optB88-vdW predicts that Ge<sub>5</sub>Si in Imm2 (-0.5% biaxial strain in the (001) plane) has a cell volume per atom of 23.4 Å³ per atom.

DFT-PBEsol predicts that ilmenite-type MgSnO<sub>3</sub> in R-3 has a cell volume per atom of 11.4 Å³ per atom.

DFT-PBE predicts that Sn<sub>3</sub>GeSi<sub>2</sub>N<sub>8</sub> in Pm (remark: doubtful) has a hole effective mass m<sub>h</sub>* harmonically averaged over directions of 1.960 m₀.

DFT-PBEsol predicts that SnGeSi<sub>10</sub> in Cm (+1.2% biaxial strain in the (001) plane) has a cell volume per atom of 21.7 Å³ per atom.

DFT (r2SCAN) predicts that Hf<sub>2</sub>CoNi<sub>3</sub>Si<sub>4</sub> in C222 has a net magnetization of 0.14 μB/atom.

MACE-MPA-0 (machine-learned potential) predicts that CoRu<sub>2</sub>NiSi<sub>4</sub> in Pm has a lowest ω<sub>opt</sub>(Γ) (< 0 if imaginary) of 117.2 cm⁻¹.

PBE+SOC predicts that GaP in R-3m has an E − E<sub>ZB</sub> of 125.7 meV per atom.

hybrid DFT (HSE06) gives Na<sub>2</sub>CuClBr<sub>2</sub> in P3m1 (on the lattice of Ag2CuClBr2) a computed band gap of 3.35 eV.

DFT (LDA) predicts that a sheet of GeSb2Se4 (-2% uniaxial strain in its plane, at right angles to a shortest lattice vector) (remark: doubtful) has an electron affinity of 4.69 eV.

rev-vdW-DF2 gives MoSeTe in P3m1 (-0.75% biaxial strain in the (0001) plane) a cell length a of 3.398 angstrom, a lattice parameter c of 27.26 angstrom, a D<sub>calc</sub> of 7.374 g/cc, a mean NN distance of 2.622 angstrom, a d<sub>min</sub>(Te–first shell) of 2.714 angstrom and a distance from tellurium to the furthest atom in its first coordination sphere of 2.726 angstrom.

DFT-PBE gives SrCaRu<sub>2</sub>O<sub>6</sub> in I-42m (-3% uniaxial strain along [100]) a net magnetization of 0.38 μB/atom.

rev-vdW-DF2 predicts that In<sub>3</sub>AlSb<sub>2</sub>As<sub>2</sub> in C2 (-0.8% biaxial strain in the (100) plane) has a computed band gap of 0.00 eV.

SCAN predicts that CuIr in P-6m2 has a cell volume per atom of 12.9 Å³ per atom.

LAK predicts that Sr2BiTaO6 in Amm2 has a computed band gap of 1.44 eV.

vdW-DF gives CdCuAl<sub>4</sub>O<sub>8</sub> in F-43m a computed band gap of 0.00 eV.

DFT (r2SCAN) gives Sn<sub>3</sub>As<sub>2</sub> in Pn-3m (remark: doubtful: the k-mesh, or the interpolation on it, may be too coarse) a near-Fermi-level density of states (DOS, window half-width ≈ 0.2 eV) of 0.255 states/eV per atom.

PBE+D3(BJ) gives GeSi3O8 in P2/m a hole effective mass m<sub>h</sub>* harmonically averaged over directions of 1.272 m₀.

LAK gives VPt<sub>3</sub>Se<sub>8</sub> in P-3m1 a near-Fermi-level density of states (DOS, window half-width ≈ 0.4 eV) of 0.347 states/eV per atom, a spin polarization ratio near the Fermi energy of 43.51 % and a maximum local spin moment of 1.858 μB.

DFT-PBE predicts that Be<sub>10</sub>ZnCdO<sub>12</sub> in P1 (+1% biaxial strain in the (010) plane) has a m<sub>e</sub>* of 0.57 m₀.

SCAN predicts that BeCd<sub>2</sub>HgS<sub>4</sub> in Pm has a m<sub>e</sub>* of 0.17 m₀.

r2SCAN+D3(BJ) gives GaAl<sub>2</sub>SbAs<sub>2</sub> in I-4m2 (at 2 GPa) a cell volume per atom of 24.0 Å³ per atom.

DFT (r2SCAN) gives Li3AgV2F12 in P1 a maximum local spin moment of 0.980 μB.

DFT-PBE gives Sr<sub>2</sub>FeNiO<sub>6</sub> in P4/mmm (+1.12% shear strain between [001] and [100]) (remark: doubtful) a spin polarization ratio near the Fermi energy of -40.87 %.

DFT-PBEsol gives CuTaS<sub>3</sub> in Pnma (-2.25% uniaxial strain along [001]) (remark: doubtful) a hole effective mass m<sub>h</sub>* harmonically averaged over directions of 1.809 m₀.

PBE+D3(BJ) gives MgI<sub>2</sub> in R-3m (+1.5% biaxial strain in the (0001) plane) a cell length a of 4.186 angstrom, a lattice parameter c of 20.38 angstrom, a D<sub>calc</sub> of 4.481 g/cc, a mean NN distance of 2.929 angstrom, a d<sub>min</sub>(I–first shell) of 2.929 angstrom and a distance from iodine to the furthest atom in its first coordination sphere of 2.929 angstrom. When unstrained MgI2 (C6, P-3m1) is measured, the density is 4.48 g/cm³.

DFT-PBE gives BaCu<sub>2</sub>SnSe<sub>4</sub> in Ama2 (-2.4% biaxial strain in the (100) plane, other dimensions held) (remark: doubtful) a mean biaxial stress (tension positive) of -1.937 GPa.

DFT-PBEsol gives NaScTe<sub>2</sub> in I4/mcm (on the lattice of NaAlTe2) a mean NN distance of 2.925 angstrom and an average distance from the Sc site to its 4 nearest neighbors of 2.770 angstrom.

DFT-PBE predicts that Pb<sub>2</sub>ZrTiO<sub>6</sub> in P4mm has a low-frequency dielectric constant of 78.2. Experimentally, PbZr0.5Ti0.5O3 (tetragonal perovskite, mainly c-axis oriented, slight rhombohedral content, P4mm) has a static permittivity of 250 (film, along c, 300 K, LCR meter).

MACE-MPA-0 (machine-learned potential) predicts that Mg<sub>4</sub>PbSiO<sub>8</sub> in F-43m (+3% biaxial strain in the (111) plane) has a strain energy per atom of 16.86 meV per atom and a mean biaxial stress (tension positive) of 7.711 GPa.

PBE+U gives V<sub>4</sub>Co<sub>3</sub>AgO<sub>12</sub> in C2/m a maximum local spin moment of 2.650 μB.

DFT-PBE predicts that Pr2TiAlO6 in R-3 has a cell volume per atom of 11.5 Å³ per atom.

HSE06@PBE predicts that ZnSiN<sub>2</sub> in P3m1 (+1% uniaxial strain along [0001], other dimensions held) has a computed minimum direct band gap of 2.167 eV.